First-principles data

Pd15AgSn4 in P4/mmm; DFT (r2SCAN); E_f -0.40 eV/atom
cooperite (platinum(II) sulfide); SOGGA; E_f -0.43 eV/atom [expt.: formation enthalpy = -19.86 kcal/mol (298 K)]
CoSr₂B₂O₆ in C2/m; DFT (PBEsol); largest atomic spin magnetic moment 2.587 Bohr magnetons; DOS within ~0.4 eV of EF 0.346 states/eV per atom; spin polarization P close to the Fermi level -98.45 %
BiSrCs in P4/nmm, under an applied pressure of 2 GPa; HLE16; lowest photon energy hν with α ≥ 10 μm⁻¹ 2.473 eV; 589 nm reflectivity 25.06 %; n at 589 nm 3.005; imaginary refractive index (589 nm) 0.006; n at 193 nm 0.913; imaginary refractive index (193 nm) 1.184
Ti6Sn2As in P-62m; DFT (PBEsol); DOS within ~0.2 eV of EF 0.703 states/eV per atom; G_VRH 48.66 GPa; E_VRH 129.5 GPa; C11 198.3 GPa; C12 88.56 GPa; C13 112.5 GPa
InAlPt₆ in P4/mmm, P4/mmm site ordering, fraction of unlike pairs = 33%; DFT (r2SCAN); crystal density 17.63 g/cc; average nearest-neighbor distance ⟨dNN⟩ 2.745 Å
gurimite (barium orthovanadate), +1% strain applied along the [11̄00] axis; DD-RSH-CAM; theoretical direct gap Eg,dir 7.242 eV; median of the energy distribution of optical transitions 11.33 eV [expt.: unstrained Ba3V2O8 (R-3m): band gap = 3.57 eV (powder, UV-vis diffuse reflectance)]
SnSi₃O₈ in Immm, -1.5% strain applied along the [100] axis; DFT (r2SCAN); mh* (harmonic average over directions) 1.373 m_0; E_strain 3.603 meV per atom; stress along the uniaxial loading direction (positive for tension) -8.522 GPa
V3Fe in Pm-3n; PET-OMat-S (machine-learned potential); V/N 12.5 Å3/atom
C₂H₄FNS in P1̄; PBEsol+D3(BJ); theoretical bandgap energy 2.68 eV
ZnHgCd₄Se₆ in P3m1; DFT (PBEsol); E_f -0.51 eV/atom
GaBiTeO₆ in P312; hybrid DFT (HSE06); theoretical direct gap Eg,dir 3.829 eV; G_VRH 69.54 GPa; E_VRH 181.1 GPa; C11 281.2 GPa; C12 130.8 GPa; C13 98.04 GPa [expt.: band gap = 3.49 eV (298 K, UV-vis diffuse reflectance)]